Computed values

formula & symmetry & system & theory & mean atomic volume [Å³/atom] & measured \\
\hline
ordered Zn$_{0.25}$Cd$_{0.75}$O & P$\bar{4}$3m, #215 & +2.25% [001] uniaxial strain & MACE-MPA-0 (machine-learned potential) & 16 & - \\
Cd$_5$ZnSSe$_5$ & Cm, #8 & +2.4% [010] uniaxial strain & Stillinger-Weber (force field) & 27 & - \\
B2 CoFe & - & - & revTPSS & 11 & volume = 11.66 Å³/atom (diffraction) \\
AgIn$_3$ & I4/mmm, #139 & (001) biaxial strain, ε = +2% & MACE-MPA-0 (machine-learned potential) & 25 & - \\
LaLuO$_3$ & C2/m, #12 & -1.5% [010] uniaxial strain & MACE-MPA-0 (machine-learned potential) & 15 & - \\
NaGe$_5$ & P$\bar{4}$2$_1$m, #113 & -1% [110] uniaxial strain & DFT (LDA) & 20 & - \\
ordered GeS$_{1.5}$Se$_{0.5}$ & P3m1, #156 & - & MACE-MPA-0+D3(BJ) (machine-learned potential) & 20 & - \\
BaPbZr$_2$O$_6$ & Amm2, #38 & - & DFT-PBEsol & 15 & - \\
theta-Al$_2$O$_3$ & - & +1.2% [001] uniaxial strain & MACE-MPA-0 (machine-learned potential) & 10 & unstrained Al2O3 (C2/m): volume = 9.37 Å³/atom (diffraction) \\
ordered Ta$_{0.5}$Nb$_{0.5}$N & P$\bar{6}$m2, #187 & - & DFT-PBE & 11 & - \\
Ta$_2$MoCo$_9$ & R3m, #160 & (0001) biaxial strain, ε = -1.6% & EAM (force field) & 12 & - \\
Rb$_2$Cr$_2$O$_7$ & C2/c, #15 & +3% [010] uniaxial strain & PET-OMat-S (machine-learned potential) & 20 & unstrained Rb2Cr2O7 (C2/c): volume = 17.69 Å³/atom (diffraction) \\